{"compound": "thallium gallium ditelluride", "space_group": "I4/mcm", "method": "r2SCANh", "calculated minimum vertical gap between the valence and conduction bands [eV]": 1.27}
{"compound": "Ce2O3", "space_group": "P-3m1", "method": "PBE+D3", "volume per atom [Å3/atom]": 15.1, "measured": "Ce2O3 (P321): volume = 15.80 Å³/atom (diffraction)"}